Simulation summary

[PBE+D3(BJ)] Se (P3121), neutral Se interstitial, 27-atom cell, from the pure elements: defect formation enthalpy ΔHf = 1.74 eV
[PET-OMat-S (machine-learned potential)] Al5As2Ga2InN6 (Imm2): V/N = 14.1 Å^3/atom
[HSE06@PBE] SiSn (P63mc), (10-10) surface, 3.7 Å film, hydrogen-capped: calculated smallest valence-to-conduction band gap at the same k-point = 2.120 eV
[vdW-DF-C09] magnesium germanium nitride (MgGeN2) (P3m1) (remark: doubtful: it includes the strain energy of another functional's geometry): enthalpy of formation = -0.64 eV per atom
[PBE+D3(BJ)] Pt4S8SeSn4Te7 (P3m1): V/N = 22.7 Å^3/atom
[PBE] S4TaW (Cm): density of states within about 0.4 eV of the Fermi energy = 0.317 states/eV per atom
[HSE06@PBE] (110)-oriented BrI2Rb3 surface (P4/mmm), 6.0 Å thick film: ionization potential = 5.80 eV
[PBEsol] GeC (R-3m), (11-20) surface, 6.5 Å film: workfunction = 4.70 eV
[LDA] (010)-oriented GeN4Si2 surface (P2_1/m), 6.0 Å thick film (remark: doubtful: it includes the strain energy of another functional's geometry): E_surf = 2.74 J/m2
[PBEsol] ordered Ga0.5In0.5P (Pm): V/N = 22.6 Å^3/atom
[HSE03] yttrium orthoniobate (YNbO4) (P2_1), (100)-oriented surface, 10.2 Å thick film: calculated Eg = 3.91 eV; vs experiment: bulk YNbO4 (monoclinic fergusonite, C2/c): band gap 4.55 eV (powder, UV-vis diffuse reflectance)
[PBEsol] BaSr2Hf3O9 (P4/mmm), F substituting for O (site 2 of 4), 1 in 18: ΔE_sub = 1.42 eV
[r2SCAN] AuPdZn2 (Fm-3m): V/N = 14.7 Å^3/atom
[optB88-vdW] IrAgSi2 (Pmn21), (100) surface, 7.1 Å film: density of states within about 0.2 eV of the Fermi energy = 0.269 states/eV per atom
[PBE] GeNiPt (I-4m2): lattice parameter a = 3.869 Å, unit-cell edge length c = 6.206 Å
[rSCAN] In2GaAlAs4 (R3m), Ge substituting for Ga, 1 in 4: calculated electronic gap between occupied and empty levels = 0.000 eV